DFT results

HSE gives YRhAu2 (I4/mmm) an atomic volume of 18.1 Å^3/atom.

r²SCAN predicts that Nb2MoRu (Fm-3m) has a DOS near E_F (about ±0.2 eV) of 0.447 states/eV per atom and an average Fermi velocity of 4.260 10⁵ m/s.

r²SCAN predicts that CaLaAgS3 (P21/m) (remark: doubtful) has a hole conductivity effective mass (directional harmonic mean) of 1.103 m₀.

r²SCAN gives Hf4RhIn (P4/mmm) a heat of formation of -0.44 eV/atom.

DFT-LDA gives Ag2SnCdCl6 (R3) an atomic volume of 23.2 Å^3/atom.

HSE gives ScInSe3 (P21/m) a theoretical VBM–CBM gap of 2.06 eV.

r²SCAN gives ordered InTe0.5S0.5 (Pmn21) (remark: doubtful: it relaxed to a cell whose proportions differ from the given one's by over 8%) an effective mass of electrons of 0.36 m₀.

HSE predicts that NaLiCuPS4 (I-4) (-1.6% biaxial strain in the (001) plane) has a theoretical smallest direct gap of 3.583 eV.

DFT-LDA predicts that Cu2CdGeSe4 (I-4) (on the lattice of Cu2ZnGeSe4) (remark: without LO-TO splitting) has a top zone-centre optical mode of 276 1/cm. Experiment gives unstrained Cu2CdGeSe4 (Pmn21) a highest zone-centre phonon of 277 cm⁻¹ (powder, 295 K, micro-Raman).

r²SCAN gives WGe2 (I4/mmm) (ε_[100] = +1.5%, uniaxial) a DOS near E_F (about ±0.2 eV) of 0.206 states/eV per atom, an average Fermi velocity of 4.592 10⁵ m/s, a strain-induced change in total energy of 3.060 meV atom⁻¹ and a stress along the uniaxial loading direction (positive for tension) of 4.399 GPa.

r²SCAN predicts that BaNbP2O8 (C2/m) (ε_[100] = +1.5%, uniaxial) has a unit-cell parameter a of 8.544 Å, a unit-cell edge length b of 5.300 Å, a lattice parameter c of 7.848 Å, a D_calc of 3.939 g/cm³, an average nearest-neighbor distance of 1.673 Å and a minimum distance from P to its nearest neighbors of 1.509 Å.

r²SCAN+D3(BJ) predicts that Ca2AuO2Br (R-3m) ((0001) plane strained biaxially by -3%) has a ⟨ε_∞⟩ of 4.165, a zero-frequency electronic refractive index (directional average) of 2.041 and an extraordinary minus ordinary refractive index of -0.065.

r²SCAN gives SrCa3Rh4Sn4 (I4mm) a heat of formation of -0.72 eV/atom.

r²SCAN predicts that SrCa2Tl2As4 (C2/m) has a Tl-site bond length averaged over the 4 nearest neighbours of 2.769 Å.

HSE gives Mg4Pt3AuAlGa (P1) a heat of formation of -0.83 eV/atom.

HSE gives CsMg4P2As (P4/mmm) a theoretical smallest direct gap of 2.122 eV and a hole conductivity effective mass (directional harmonic mean) of 1.117 m₀.

r²SCAN gives AcCuF6 (C2/m) (under 7.5 GPa) a total magnetic moment per atom of 0.00 μ_B/atom.

GGA-PBEsol predicts that Sc4HfCu (P4/mmm) has a lowest zone-center optical phonon frequency (negative if imaginary) of 57.23 1/cm, a phonon-limited basal-plane resistivity at 300 K of 71.95 uOhm cm, a c-axis electron-phonon resistivity at 300 K of 158.6 uOhm cm, a λ_e-ph of 0.692 and an electronic mean free path ℓ at 300 K of 2.018 nm.

GGA-PBEsol predicts that CaAg2Au3 (R3m) has a bulk modulus B_0 of 109 GPa.

r²SCAN gives GdSbO4 (P2/c) a polycrystalline shear modulus in the Voigt-Reuss-Hill approximation of 73.57 GPa, a Hill Young's modulus E_H of 186.2 GPa, a maximum local spin moment of 6.916 Bohr magnetons, a Poisson's ratio from the Hill-averaged bulk and shear moduli of 0.266, an aggregate compressional wave velocity V_P of 5.601 km/s and a polycrystalline shear wave velocity of 3.164 km/s.

HSE gives beta-MoB (Cmcm) ((010) plane strained biaxially by +0.5%) a DOS near E_F (about ±0.2 eV) of 0.339 states/eV per atom, an average Fermi velocity of 7.445 10⁵ m/s, a strain-induced change in total energy of 0.912 meV atom⁻¹ and a direction-averaged in-plane stress σ_ip (positive for tension) of 3.113 GPa.

HSE gives Hg2Zn4S5Se (R3m) a lowest zone-center optical phonon frequency (negative if imaginary) of 23.62 1/cm.

WC gives HfMoC (P31m) an atomic volume of 13.8 Å^3/atom.

r²SCAN predicts that Cu3TaS2Te2 (Cmm2) (ε_[010] = +1.5%, uniaxial) has an atomic volume of 23.8 Å^3/atom.

HSE predicts that In4GaP3As2 (R3m) (ε_[11-20] = +3%, uniaxial) has a theoretical smallest direct gap of 0.554 eV.

GGA-PBEsol predicts that NbCdGa2 (P4/mmm) has a lowest zone-center optical phonon frequency (negative if imaginary) of 124.7 1/cm.

DFT-LDA gives MnPt (Pmma) a DOS near E_F (about ±0.4 eV) of 0.759 states/eV per atom and a maximum local spin moment of 3.591 Bohr magnetons. As measured, MnPt (ordered) has an ordered moment of 4.3 μB (for Mn, neutron diffraction).

GGA-PBEsol predicts that LaNiBi (P63/mmc) has a DOS near E_F (about ±0.2 eV) of 0.533 states/eV per atom, a polycrystalline shear modulus in the Voigt-Reuss-Hill approximation of 24.20 GPa, a Hill Young's modulus E_H of 65.98 GPa, a stiffness matrix element C11 of 125.8 GPa, a stiffness matrix element C12 of 100.0 GPa and a stiffness matrix element C13 of 55.45 GPa.

r²SCAN+rVV10 predicts that TiV2MoO6 (R3) ((11-20) plane strained biaxially by +1.2%) (remark: doubtful) has a maximum local spin moment of 1.727 Bohr magnetons.

HSE predicts that HfRhPdSn (F-43m) (on the lattice of HfRhNiSn) has a lowest zone-center optical phonon frequency (negative if imaginary) of 86.04 1/cm.

evGW0@r²SCAN predicts that Li3BrI2 (Imm2) has a theoretical VBM–CBM gap of 6.86 eV.

r²SCAN+rVV10 predicts that TiWSeTe3 (P3m1) has a lowest zone-center optical phonon frequency (negative if imaginary) of 20.60 1/cm.